Computed values

Compound  Symmetry  System  Theory  Remark  Result  measured
Ni₄As₃Bi  Imm2  (100) face, 7.3 Å thick  DFT (LDA)  doubtful: it includes the strain energy of another functional's geometry  surface energy γ 1.06 J/m^2  -
zincblende SiGe  F4̄3m  (110) face, 15.7-Å-thick slab passivated with hydrogen  DFT-r2SCAN  -  VBM depth below vacuum 4.54 eV  -
TaTiGeSi₃  C2  (100) face, 4.2 Å thick  MACE-MPA-0 (machine-learned potential)  -  surface energy γ 1.48 J/m^2  -
NbTaLi₂O₆  Amm2  neutral niobium-on-lithium antisite, periodic cell with 30 atoms  HSE06@PBE  -  calculated largest E_g near the Fermi energy 3.109 eV; calculated occupied-unoccupied gap 1.121 eV  -
rocksalt lithium chloride  Fm3̄m  -  DFT-PBEsol  -  cell parameter a 5.073 Å; density 2.157 g/cm³; ⟨d_NN⟩ 2.536 Å; shortest interatomic distance d_min 2.536 Å  a = 5.14 Å (300 K), density 2.07 g/cm³ (theoretical density)
Ga2AlPAs2  P3m1  neutral Cu interstitial, 24-atom cell  PBE+D3  -  calculated occupied-unoccupied gap 0.000 eV  -
BiPdHf  I4mm  -  DFT-PBE  -  B_0 85 GPa  -
B2 FeCo  Pm3̄m  -  DFT-PBE  -  enthalpy of formation -0.07 eV per atom  -
alpha-germanium selenide  -  two-dimensional structure, thickness of 3 layers  HSE06@PBE  -  calculated minimum direct band gap 1.379 eV  GeSe (Pnma): smallest direct gap 1.52 eV (nanostructure, 4 layers, diffuse reflectance)
ZnMgO₂  -  film with its surfaces parallel to the (110) planes, roughly 8 Å in thickness, corresponding to a {100} face of the cubic parent  HSE06@PBE  -  calculated band-gap energy 3.01 eV  -
ZrCo₂Si₂  I4/mmm  (100) face, 5.6 Å thick  DFT-PBE  -  electron work function 4.19 eV  -
TaTiO₄  Cmmm  bismuth at the tantalum position, in-plane biaxial strain of -1%, (100)-oriented ({110} in the tetragonal setting), 1 of 4 sites doped  DFT-PBEsol  doubtful  substitution energy E_sub 4.80 eV  -
cubic SrTiO3  Pm-3m  Lu substituting for Sr, 25% Lu  optB86b-vdW  doubtful  total magnetic moment per cell 0.004 Bohr magnetons; highest spin moment of any atom 0.000 Bohr magnetons  -
MoTaS₂Se₂  P3m1  chlorine at the sulfur position (next to 3 Mo), -1.5% equibiaxial strain parallel to (0001), Cl doping level 25%  DFT (LDA)  doubtful: the average over energy may be far from the value at the Fermi level itself, and can even change the other way  density of states N(E) averaged over approximately E_F ± 0.4 eV 0.531 states/eV per atom  -
Al₂CuNi  P4/mmm  -  DFT-PBE  -  density of states N(E) averaged over approximately E_F ± 0.2 eV 0.235 states/eV per atom; VRH shear modulus G 62.41 GPa; E_Hill 162.8 GPa; elastic modulus C11 178.6 GPa; elastic modulus C12 120.2 GPa; elastic modulus C13 119.9 GPa  -
CoAg  P-6m2  -  DFT-PBE  -  density of states N(E) averaged over approximately E_F ± 0.4 eV 0.927 states/eV per atom; spin polarization near the Fermi level -69.62 %; highest spin moment of any atom 1.719 Bohr magnetons  -
Zr2AlC MAX phase  P63/mmc  neutral C vacancy, 32-atom cell  LAK  -  density of states N(E) averaged over approximately E_F ± 0.4 eV 0.381 states/eV per atom  -
InZnMg₂  Imm2  -  DFT-r2SCAN  -  density of states N(E) averaged over approximately E_F ± 0.4 eV 0.331 states/eV per atom; alloy formation enthalpy from the P6̄m2 parent compounds MgIn and MgZn 8.307 meV per atom  -
PtHfS₂Se₂  Pm  two-dimensional structure, thickness of 2 layers  rev-vdW-DF2  doubtful: the gap is so narrow that the bands may be inverted  m_e* 0.48 mₑ  -
MgZn3O4  Imm2  (100) surface, 5.2 Å film  DFT-PBEsol  -  ⟨d_NN⟩ 1.934 Å; slab thickness between the outermost nuclei 3.526 Å; shortest interatomic distance d_min 1.882 Å  -
KHg2  -  (110) film, about 11 Å thick, with In for the outermost Hg  DFT-PBEsol  -  ⟨d_NN⟩ 3.104 Å; separation of the outermost nuclei along the surface normal 9.971 Å; minimum distance d_min from a substitution site to any atom in the rest of the slab 2.838 Å  -
AlBN₂  -  film with its surfaces parallel to the (112̄0) planes, ca. 7 Å thick, in the ordered crystal's own setting, outermost Al sites occupied by In  PBE0@PBE  -  VBM depth below vacuum 5.27 eV  -
InLi₃  I4/mmm  neutral vacancy on the indium sublattice, 32-atom supercell, Li-rich conditions  PET-MAD-S 1.6 (machine-learned potential)  -  E_form 0.25 eV  -
Al₅Nb  P6₃22  (101̄0) face, 8.7 Å thick  DFT-r2SCAN  -  surface energy γ 1.85 J/m^2  -